Calculations on GaAlS₃ (Cm, no. 8) with PBE+D3(BJ) (remark: doubtful) yield a hole eff. mass (directional harmonic avg.) of 1.033 m0.
Calculations on a two-dimensional crystal of TaMoS₄ with PBE yield an electronic density of states near the Fermi level (within about 0.4 eV) of 0.429 states/eV per atom.
Calculations on ordered Ta₀.₅Nb₀.₅As₀.₅P₀.₅ (Imm2, no. 44) with PET-MAD-S 1.6 (machine-learned potential) yield a ΔHf of -0.9 eV atom⁻¹.
With PBEsol, we obtain for neutral V(Fe) in KFeSe₂ (C2, no. 5) (periodic cell with 32 atoms) a total spin magnetic moment of the cell of 2 Bohr magnetons and a largest atomic spin magnetic moment of 2.624 Bohr magnetons.
With PBE, we obtain for the ordered W₀.₅Mo₀.₅Si₂ (010) surface (Cmmm, no. 65) (11.7 Å thin film) a work function of 4.5 eV.
Calculations on the (110) surface of B2 HfCo (Pm-3m) (11.0 Å film) with rev-vdW-DF2 (remark: not the ground state) yield an electronic density of states near the Fermi level (within about 0.2 eV) of 0.789 states/eV per atom and a largest atomic spin magnetic moment of 0.000 Bohr magnetons.
With PBEsol, we obtain for ReRu (P3m1, no. 156) a unit-cell parameter a of 2.726 Å and a cell length c of 21.66 Å.
With r2SCAN, we obtain for θ-CuGa₂ (P4/mmm, no. 123) an electronic density of states near the Fermi level (within about 0.4 eV) of 0.238 states/eV per atom.
With PBEsol, we obtain for ordered Cs₀.₅Rb₀.₅H (P4/mmm, no. 123) a static k value of 11.
Calculations on TiPBr (P3m1, no. 156) with PET-OMat-S+D3(BJ) (machine-learned potential) yield a ΔHf of -0.9 eV atom⁻¹.
Calculations on the (100) surface of Nb2CTe (Imm2) (8.0 Å film) with PBEsol (remark: doubtful: it includes the strain energy of another functional's geometry) yield a surface energy of 1.1 J m⁻².
With PW91, we obtain for the (010) surface of BeHgZnTe3 (Cm) (4.3 Å film) an IP of 5.4 eV.
With PBE, we obtain for the CaMnSi (100) surface (P4/nmm, no. 129) (3.9 Å thin film) a surface energy of 1.2 J m⁻².
Calculations on the Si₃C (112̄0) surface (R3m, no. 160) (6.8 Å thin film) with PBE yield an electronic density of states near the Fermi level (within about 0.2 eV) of 0.265 states/eV per atom.
With PBEsol, we obtain for CsAuO (Cmcm, no. 63) a ΔHf of -0.8 eV atom⁻¹.
With PBE, we obtain for the (100) surface of PdNiGeSi (Pmn21) (3.4 Å film) a work function of 4.6 eV.
Calculations on CrMo3 (Fm-3m) with PBE (remark: doubtful) yield an enthalpy of mixing ΔH_mix with respect to pure Im3̄m chromium and Im3̄m molybdenum of 54.10 meV/atom.
Calculations on the Ni₂Ga₃ (0001) surface (P3̄m1, no. 164) (4.9 Å thin film) with PBE yield a surface energy of 1.3 J m⁻².
Calculations on ordered Hf₀.₅Zr₀.₅GeO₄ (I4̄, no. 82) with B3LYP yield a calculated largest energy gap near the Fermi level of 5.970 eV and a calculated occupied-unoccupied gap of 5.970 eV.
Calculations on neutral V(In) in RbAu₄In₂ (I4/mcm, no. 140) (vs. pure elements, 28 atoms/cell) with PET-OMAD-S (machine-learned potential) yield an energy of formation of 1.6 eV.
Calculations on N(C) (next to 4 C) in SiC (Pmm2, no. 25) (+2.4% (010) epitaxial strain, dopant fraction 1/16) with PBE yield an electronic density of states near the Fermi level (within about 0.4 eV) of 0.176 states/eV per atom.
With PBEsol, we obtain for the (0001) surface of alpha-Ti (P63/mmc) (18.3 Å film) a surface energy of 2.2 J m⁻². As measured, Ti (P63/mmc) has a mean surface energy of 1.7 J/m².
Calculations on the (11-20) surface of InGaSbAs (R3m) (8.8 Å film) with r2SCAN yield an IP of 5.0 eV.
Calculations on BaGa₃Sn₂ (P3̄m1, no. 164) with PBEsol yield a V/N of 25 A^3/atom.
With rSCAN, we obtain for a two-dimensional crystal of 3R-WS₂ (R3m, no. 160) (2-layer-thick film) a calculated band gap of 1.5 eV. In experiments on WS2 (R3m), the optical gap is 2.12 eV (nanostructure, 1 layer, 12 K, reflection contrast).
Calculations on CuCrO₂ (C2/m, no. 12) with PBEsol yield a unit-cell parameter a of 4.931 Å, a unit-cell parameter b of 2.959 Å and a cell length c of 5.962 Å.
Calculations on neutral V(Sn) in vacancy-ordered double perovskite Rb₂SnCl₆ (periodic cell with 36 atoms) with PBEsol (remark: doubtful: the run may have ended in a false, metastable or unconverged electronic or spin state) yield an average outward relaxation of the first-neighbor shell around the defect of -0.191 Å and a max. displacement of host atoms of 1.103 Å.
Calculations on KP₂ (Fd3̄m, no. 227) with LDA (remark: doubtful) yield a ΔHf of -0.1 eV atom⁻¹.
Calculations on ordered Sn₀.₅Si₀.₅O₂ (P2₁, no. 4) with HSE06@PBE yield a calculated band gap of 4.3 eV.
Calculations on neutral V(S) in 1T-TiS₂ (periodic cell with 27 atoms) with r2SCAN+rVV10 (remark: doubtful) yield an electronic density of states near the Fermi level (within about 0.4 eV) of 0.348 states/eV per atom.
Calculations on the TiMoN₂ (112̄0) surface (P6̄m2, no. 187) (8.5 Å thin film) with PBEsol yield a surface energy of 2.9 J m⁻².
Calculations on the KCaCO₃F (112̄0) surface (P6̄m2, no. 187) (12.7 Å thin film) with PBE+D3(BJ) yield a surface energy of 0.7 J m⁻².